Q: What does MACE-MPA-0 (machine-learned potential) give for HfO$_{6}$SnSr$_{2}$ in P4/m, #83 (remark: without LO-TO splitting)?
A: The highest phonon wavenumber at q = 0 (without LO–TO splitting) is 722 cm⁻¹.

Task: estimate the DFT (PBEsol) result for ordered ZnS$_{0.5}$Te$_{0.5}$ in R3m, #160 (remark: without LO-TO splitting).
Answer: highest phonon wavenumber at q = 0 (without LO–TO splitting) 298 cm⁻¹

Q: What does DFT (PBE) give for CaO$_{6}$SrZr$_{2}$ in Cmmm, #65 (remark: without LO-TO splitting)?
A: The highest phonon wavenumber at q = 0 (without LO–TO splitting) is 735 cm⁻¹.

Task: estimate the PBE+D3(BJ) result for ordered Hg$_{0.5}$Zn$_{0.5}$S in P6$_{3}$mc, #186 (remark: without LO-TO splitting).
Answer: highest phonon wavenumber at q = 0 (without LO–TO splitting) 333 cm⁻¹

Q: What does RPBE give for rock-salt HfN in Fm-3m, #225 (-3% uniaxial strain along [001], other dimensions held) (remark: without LO-TO splitting)?
A: The highest phonon wavenumber at q = 0 (without LO–TO splitting) is 548 cm⁻¹.

Task: estimate the DFT (PBEsol) result for Hf$_{2}$Rh in I4/mcm, #140 (remark: without LO-TO splitting).
Answer: highest phonon wavenumber at q = 0 (without LO–TO splitting) 223 cm⁻¹

Task: estimate the rigid-ion Morse (force field) result for ordered Mg$_{0.75}$Zn$_{0.25}$O in R-3m, #166 (+1% uniaxial strain along [11-20], other dimensions held) (remark: without LO-TO splitting).
Answer: highest phonon wavenumber at q = 0 (without LO–TO splitting) 708 cm⁻¹

Q: What does DFT (PBEsol) give for Ba$_{2}$O$_{6}$SnZr in Fm-3m, #225 (remark: without LO-TO splitting)?
A: The highest phonon wavenumber at q = 0 (without LO–TO splitting) is 772 cm⁻¹.

Q: What does GFN1-xTB (tight binding) give for wurtzite AsIn in P6$_{3}$mc, #186 (+3% biaxial strain in the (0001) plane, other dimensions held) (remark: without LO-TO splitting)?
A: The highest phonon wavenumber at q = 0 (without LO–TO splitting) is 212 cm⁻¹.
Experiment gives AsIn (P63mc) a highest zone-centre phonon of 217.2 cm⁻¹ (nanostructure, 78 K, Raman scattering).

Q: What does DFT (PBE) give for B2 LiMg (at 3 GPa) (remark: without LO-TO splitting)?
A: The highest phonon wavenumber at q = 0 (without LO–TO splitting) is 355 cm⁻¹.

Q: What does DFT (PBEsol) give for CuPt-type In$_{0.5}$Ga$_{0.5}$As (+1.5% biaxial strain in the (0001) plane) (remark: without LO-TO splitting)?
A: The highest phonon wavenumber at q = 0 (without LO–TO splitting) is 241 cm⁻¹.

Q: What does PET-MAD-S 1.6 (machine-learned potential) give for CrO$_{8}$Ru$_{2}$Ti in P2/m, #10 (remark: without LO-TO splitting)?
A: The highest phonon wavenumber at q = 0 (without LO–TO splitting) is 774 cm⁻¹.